Computed values

L21 NbCo2Al, substitutional zirconium on the niobium site (Zr_Nb), substitution level 1/8; DFT (r2SCAN); lattice constant a 5.949 Å; ⟨d_NN⟩ (dopant site, 8-fold coordination) 2.627 Å; ΔV/V (per-atom volumes) 0.733 %
BaSrSe2O8 (#148), substitutional nitrogen on the oxygen site (N_O) (4-fold site), x_N = 12.5%; r2SCAN+D3(BJ)-ATM; net magnetic moment of the simulation cell (spin only) 1 μB; largest local spin magnetic moment μ_spin 0.625 μB
KLiNb2O6 (R3); DFT (r2SCAN) (remark: doubtful: the cell and its end members may not have kept one structure); mixing enthalpy with respect to R3c LiNbO3 and R3c KNbO3 58.78 meV atom⁻¹
Ga5Al2As5Sb2 (#8), neutral arsenic vacancy (V_As) (site 4 of 5), 42-atom supercell, referenced to the pure elements; MACE-MPA-0 (machine-learned potential); defect formation enthalpy ΔH_f 2.65 eV
Hg3Se2Te (Cc); DFT-PBEsol; heat of formation -0.18 eV/atom
HfPd3Te7Se (#156), substitutional bromine on the tellurium site (Br_Te) (site 2 of 7), substitution level 1/21; SOGGA (remark: doubtful: it includes the strain energy of another functional's geometry); substitutional energy -0.24 eV
RaGa2SiSe6 (#1), neutral selenium vacancy (V_Se) (site 5 of 6), 30-atom supercell, referenced to the pure elements; DFT-PBEsol; defect formation enthalpy ΔH_f 1.80 eV
PtAg3 (#166); mBEEF; mean density of states in a window of roughly ±0.2 eV centred on E_F 0.326 states/eV per atom; avg. Fermi velocity v_F 9.997 10⁵ m/s
Ag2Zn7 (P-31m), Ni substituting for Ag, 1 in 6; DFT (LDA) (remark: doubtful: it includes the strain energy of another functional's geometry); substitutional energy -0.42 eV
ZrSnS4 (P21/m); HSE06+D3; calculated band-gap energy 1.93 eV
Hf4InC2Sb, (11-20) slab, about 8 Å thick, orientation given in the ordered crystal's axes, with phosphorus in place of the outermost antimony; hybrid DFT (HSE06); vacuum work function 3.66 eV
CsIrS2 (#194), neutral copper interstitial (Cu_i), 32 atoms per supercell; hybrid DFT (HSE06); calculated largest energy gap near the Fermi level 1.814 eV; calculated ε(lowest unoccupied) − ε(highest occupied) 0.000 eV
CsBeF3 (#19); SevenNet-0 (machine-learned potential); atomic volume 19.8 Å³/atom [measured: CsBeF3 (Pnma): volume 18.54 Å³/atom (diffraction)]
Ca2Pt7GaP3 (#119); DFT (r2SCAN); lattice constant a 4.006 Å; c-axis lattice parameter 27.14 Å
Rb2ZrCl2I4 (#12), (001) surface, thickness t = 6.4 Å; r2SCAN+rVV10; ionization potential 6.13 eV
Zr3Nb2MoN6 (#156); r2SCAN+SOC; mean density of states in a window of roughly ±0.4 eV centred on E_F 0.386 states/eV per atom
TiNb7 (#139); DFT (r2SCAN); lattice constant a 4.669 Å; c-axis lattice parameter 13.13 Å
MgCd2ZnSe4 (#156), (11-20) surface, thickness t = 6.3 Å; DFT-PBEsol; ionization potential 5.92 eV
La3PdGa3Ge2 (#189), substitutional bismuth on the germanium site (Bi_Ge), x_Bi = 25%; PBEsol+DMFT; highest long-lived on-site d-electron moment in the paramagnetic (PM) phase 0.021 μB; largest equal-time local magnetic moment of any d shell 0.780 μB
LaPd4Al (#65); rev-vdW-DF2; mean density of states in a window of roughly ±0.4 eV centred on E_F 0.361 states/eV per atom
Hf2TaS2Se4 (#156), neutral selenium vacancy (V_Se) (site 4 of 4), 36 atoms per supercell; vdW-DF; mean density of states in a window of roughly ±0.4 eV centred on E_F 0.224 states/eV per atom
MgY8S4 (#87), (101) surface, thickness t = 11.0 Å; hybrid DFT (HSE06) (remark: doubtful: it includes the strain energy of another functional's geometry); surface formation energy 1.17 J/m²
La2AgSn2 (P4/mbm), (100) surface, 15.2 Å film; rMS-RPBEl; vacuum work function 2.59 eV
Ru3CoAl4 (#69); DFT (r2SCAN); atomic volume 12.8 Å³/atom